DFT results

We ran optB88-vdW on CaY2P (space group R-3m) and found that its volume is 31.0 Å³/atom.

When K2NaVO8 (space group I-42m) is calculated with r²SCAN+D3(BJ), the volume is 12.9 Å³/atom.

We ran r2SCAN meta-GGA on InGa3Al3P7 (space group R3m) and found that its formation energy is -0.58 eV/atom.

When CaPb2F6 (space group Immm) is calculated with N12, the hole mass (harmonic mean over directions) is 3.287 m_e.

When SnSe2O6 (space group P21/c) is calculated with GGA-PBEsol, the volume is 15.1 Å³/atom.

We ran rVV10 on As2Sb2S3Se3 (space group R3m) and found that its lowest optical phonon at the zone centre (negative if imaginary) is -47.23 cm⁻¹.

We ran r²SCAN+D3(BJ) on Li2H4O2BrI (space group Pmm2) (+1% [001] uniaxial strain, lateral dimensions fixed) (remark: without LO-TO splitting) and found that its highest zone-center phonon is 3594 cm-1.

We ran GGA-PBEsol on Au3VTe4 (space group P-43m) and found that its bulk modulus is 29 GPa.

When LiYPdGe (space group F-43m) is calculated with MS2, the computed band gap is 0.49 eV.

When Ag2SiS3 (space group C2/c) is calculated with PET-OMat-S (machine-learned potential), the volume is 22.1 Å³/atom.

When Cu2ZnI4 (space group I-42m) is calculated with DSH, the computed band gap is 4.22 eV. Measurements on Cu2ZnI4 (I-42m) find a band gap of 3.1 eV (film, optical absorption).

When Ir2AsPO8 (space group Imm2) is calculated with MACE-MPA-0 (machine-learned potential), the shear modulus (Hill average) is 49.06 GPa, the Young's modulus (Hill average) is 133.9 GPa, the highest zone-centre vibration of the computed cell is 761.8 cm⁻¹, the Poisson's ratio (Hill average) is 0.365, the longitudinal speed of sound in a polycrystal is 5.282 km/s and the transverse speed of sound in a polycrystal is 2.435 km/s.

When BaSrZnTeO6 (space group F-43m) is calculated with GGA-PBEsol (remark: without LO-TO splitting), the highest zone-center phonon is 717 cm-1.

We ran DFT-LDA on Ga2SiSe (space group I-42d) ((100) biaxial strain, ε = -0.5%) and found that its computed band gap is 0.97 eV.

We ran HSE06 hybrid DFT on ThCr2Si2-type LaCo2P2 and found that its computed band gap is 0.00 eV. In experiments on it, the band gap is 0 eV (a metal, no gap).

We ran r2SCAN meta-GGA on Sr2GeN2F2 (space group P-3m1) and found that its volume is 18.8 Å³/atom.